Relaxed structures from a DFT study of InSb (F-43m) with Cd on 3.12% of the In sites (4.5×10²⁰ cm⁻³); periodic array of neutral dopants, at the undoped r2SCAN+rVV10 lattice

They can include metastable forms, forms that only their symmetry keeps from distorting, and reference structures, such as a clean host or a free molecule. Many lattices were held, and may come from another functional.

A doped cell (1 Cd, 31 In and 32 Sb atoms), relaxed in r2SCAN on the undoped crystal's lattice:
64
Lattice="13.0415 0 0 0 13.0415 0 0 0 13.0415" pbc="T T T"
In 3.249 3.248 0.025
In 0.001 6.518 -0.001
In 6.523 6.517 0.001
In 9.793 9.791 0.025
Cd 0 13.038 0.004
Sb 1.613 1.61 1.611
Sb 8.164 1.627 1.628
Sb 4.895 4.89 1.629
Sb 11.413 4.876 1.628
Sb 8.149 8.147 1.629
Sb 1.63 8.16 1.626
Sb 4.881 11.412 1.626
Sb 11.43 11.426 1.612
In 3.251 0.026 3.247
In 0.029 3.247 3.248
In 13.016 9.789 3.248
In 9.793 13.011 3.249
In 6.526 3.253 3.254
In 3.258 6.521 3.253
In 9.787 6.517 3.253
In 6.518 9.784 3.254
Sb 4.895 1.629 4.892
Sb 11.413 1.628 4.876
Sb 1.633 4.891 4.892
Sb 8.155 4.886 4.886
Sb 11.412 8.145 4.892
Sb 4.89 8.151 4.889
Sb 1.63 11.411 4.877
Sb 8.149 11.407 4.893
In 0 -0.001 6.517
In 6.524 0.001 6.519
In 3.256 3.252 6.523
In 9.787 3.253 6.515
In 0.001 6.517 6.519
In 6.524 6.518 6.518
In 3.255 9.785 6.517
In 9.789 9.784 6.524
Sb 8.15 1.629 8.147
Sb 4.891 4.888 8.149
Sb 11.412 4.891 8.146
Sb 1.629 8.144 8.146
Sb 4.896 11.412 8.144
Sb 1.629 1.624 8.161
Sb 8.153 8.151 8.151
Sb 11.415 11.413 8.161
In 9.795 0.028 9.792
In 13.016 3.246 9.791
In 6.519 3.254 9.784
In 3.258 6.517 9.784
In 9.788 6.522 9.784
In 0.03 9.793 9.792
In 6.523 9.784 9.785
In 3.25 13.01 9.792
Sb 4.88 1.626 11.412
Sb 11.433 1.609 11.432
Sb 1.63 4.878 11.411
Sb 8.15 4.892 11.41
Sb 4.896 8.144 11.412
Sb 11.415 8.16 11.412
Sb 1.612 11.429 11.433
Sb 8.163 11.411 11.411
In 6.522 -0.001 13.04
In 9.794 3.246 13.013
In 3.252 9.791 13.012
